Calculated properties

Crystal & Symmetry & Case & Theory & Calculated direct gap E$_{g}$,dir [eV] & experiment \\
\hline
Ge$_{5}$Si & No. 44 & (100)-oriented surface, H-capped slab of thickness 4.0 Å & PBE0@PBE & 3.486 & - \\
ordered Ga$_{0.4}$Al$_{0.6}$As & No. 8 & (11$\bar{2}$0)-oriented surface, 8.0 Å thick film & HSE06 & 2.185 & - \\
AgHF$_{2}$ & No. 166 & (11$\bar{2}$0)-oriented surface, 5.5 Å thick film & PBEsol & 2.010 & - \\
B$_{2}$NP & No. 156 & (11$\bar{2}$0)-oriented surface, 7.2 Å thick film & PBE & 1.180 & - \\
TiSn3S7Se & Cm & sheet, 2 layers & r2SCAN+D3(BJ) & 0.792 & - \\
MgHgZnTe$_{3}$ & No. 156 & (11$\bar{2}$0)-oriented surface, 4.5 Å thick film & PBEsol & 2.035 & - \\
orthorhombic GeS & Pnma & - & TPSS & 1.222 & smallest direct gap 1.59 eV (single crystal, 295 K, photoreflectance) \\
AlCl₃ & C2/m, no. 12 & ultrathin sheet, layer count 1 & LDA (VWN) & 5.423 & - \\